Simulation summary

According to PBE+D3, rock-salt strontia has a V/N of 17 Å³ per atom. As measured, SrO (Fm-3m) has a volume of 17.19 Å³/atom (298 K, diffraction).